First-principles data

We ran HSE06 on Bi2O2Se (C2/m) and found that its calculated Eg is 1.58 eV.
When CuRh2O4 (I41/amd) is calculated with r²SCAN, the shear modulus G is 48 GPa and the E-modulus is 131 GPa.
We ran r²SCAN on Lu2YFe3Al3 (Imma) and found that its mass per unit volume is 7.15 g/cm³, its signed distance to the hull of all other phases (positive above) is 32 meV atom⁻¹, its E_coh is 4.47 eV atom⁻¹ and its D(EF) is 0.67 per eV per atom.
When ScOs2O6 (C2/m) is calculated with r²SCAN, the atomic volume is 11.2 Å^3/atom.
We ran vdW-DF3-opt2 on Sr2PbCdCl8 (R-3m) and found that its enthalpy of formation is -1.94 eV atom⁻¹.
When CoF3 (C2221) (transition: Néel) is calculated with r2SCAN+U fit to orders, Monte Carlo, the Néel temperature from energy mapping is 308 K. Experimentally, CoF3 (R-3c) has a Néel temperature of 460 K (Mössbauer spectroscopy).
When AgNO3 (R3c) is calculated with r²SCAN, the calculated Eg is 2.22 eV.
When KCr2F6 (P4/mmm) is calculated with r²SCAN, the mass per unit volume is 3.39 g/cm³, the E_coh is 4.45 eV atom⁻¹ and the D(EF) is 0.237 per eV per atom.
When Ba2Fe2O5 (Pmma) is calculated with r2SCAN+U, the maximum local moment m_max is 3.90 Bohr magnetons, the Js is 0.00 T and the ferromagnetic stabilization energy relative to the lowest competing magnetic order is -271 meV per magnetic atom. When BaFeO2.5 (monoclinic vacancy-ordered perovskite, P21/c) is measured, the ordered moment is 3.8 μB (for Fe, 300 K, neutron powder diffraction).
We ran r2SCAN+D4 on P4S5 (P1) and found that its mass per unit volume is 1.97 g/cm³ and its signed distance to the hull of all other phases (positive above) is 32 meV atom⁻¹. As measured, P4S5 (α, P21) has a density of 2.17 g/cm³ (298 K, monoclinic).
We ran r²SCAN on NaCuFe2Se4 (P21) and found that its maximum local moment m_max is 3.45 Bohr magnetons, its Js is 0.00 T and its ferromagnetic stabilization energy relative to the lowest competing magnetic order is -435 meV per magnetic atom.
When LiRa2OsO6 (Fm-3m) is calculated with r²SCAN, the enthalpy of formation is -2.18 eV atom⁻¹.
When BaVO3 (Cmc21) is calculated with r2SCAN+U+rVV10, the atomic volume is 17.2 Å^3/atom.
We ran r2SCAN+U on Ni3Co4O9 (Imm2) and found that its mass per unit volume is 6.03 g/cm³ and its signed distance to the hull of all other phases (positive above) is 118 meV atom⁻¹.
When TiFeNi2 (P4/mmm) (u: 6.1, kelvin: 600) is calculated with PBEsol+DMFT at 600 K with U = 6.1 eV, paramagnetic, the DMFT bandgap Eg in the PM phase is 0.0 eV.
When CuSO4 (Pnma) is calculated with r²SCAN, the calculated Eg is 1.15 eV.